Q: What does r2SCAN+rVV10 give for AuSnO(BO3) (space group Pnma, orthorhombic)?
A: The theoretical electronic band gap is 1.41 eV.

Task: estimate the r2SCAN+U result for ZnCo3O4 (space group I-42m).
Answer: atomic volume 11.9 Å³ per atom

Q: What does r2SCAN meta-GGA give for Sc4MoN4 (space group P4mm, tetragonal)?
A: The max. atomic moment is 0.42 μB, the saturation magnetisation μ_0M_s is 0.00 T, the modulus of the electron spin polarization P(EF) is 0.00 % and the E(lowest non-FM order) − E(FM) is -28 meV per magnetic atom.

Q: What does r2SCAN+rVV10 give for ScAlP (space group Cmcm, orthorhombic)?
A: The density is 3.48 g cm⁻³, the E_hull (compound itself excluded from the hull) is 245 meV atom⁻¹, the cohesive energy is 4.73 eV atom⁻¹ and the electronic DOS g(EF) is 0.41 per eV per atom.

Task: estimate the r2SCAN+U result for franklinite (ZFO).
Answer: max. atomic moment 4.01 μB, saturation magnetisation μ_0M_s 0.00 T and E(lowest non-FM order) − E(FM) -6 meV per magnetic atom
As measured, ZnFe2O4 (Fd-3m) has an ordered moment of 3 μB (single crystal, for Fe, 6 K, single-crystal neutron diffraction). As measured, ZnFe2O4 (spinel, Fd-3m) has a saturation magnetisation of 0.276 T (film, nanostructure, sputtered, annealed 300 C in air, nanocrystalline, cation-disordered, field in plane).

Task: estimate the r2SCAN+rVV10 result for the InSn2Sb(031) surface (space group Pmmn, orthorhombic).
Answer: surface energy σ 0.70 J m-2

Task: estimate the r2SCAN meta-GGA result for La6Gd2O11 (space group P-3m1, trigonal).
Answer: ΔEf -3.54 eV atom⁻¹

Q: What does r2SCAN+U give for ferrous metasilicate (space group Pbca, orthorhombic)?
A: The density is 3.97 g cm⁻³ and the E_hull (compound itself excluded from the hull) is 0 meV atom⁻¹.
As measured, it has a density of 3.9 g/cm³ (ferrosilite (orthorhombic)).

Q: What does r2SCAN meta-GGA give for CoAlO3 (space group R-3, rhombohedral)?
A: The theoretical electronic band gap is 2.15 eV.

Q: What does r2SCAN meta-GGA give for Fe6GaGe (space group P4/mmm, tetragonal)?
A: The ΔEf is -0.05 eV atom⁻¹.

Task: estimate the r2SCAN meta-GGA result for Sr2MnO3 (space group Pca21).
Answer: net spin moment 0.00 Bohr magnetons per atom

Task: estimate the r2SCAN+rVV10 result for FeSi2P6 (space group P1, triclinic) (spin polarisation off).
Answer: theoretical Eg (direct) 0.42 eV